With DFT-PBE, we obtain for TaSCl in R3m a density of 6.36 g/cm³ and a cohesive energy of 5.36 eV/atom.

Experimentally, HfNiSn (F-43m) has a band gap of 0.49 eV (roughly, above 200 K, from the activation of conduction, on a single crystal). With DFT-HSE06, we obtain for half-Heusler HfNiSn in F-43m a computed band gap of 0.5 eV.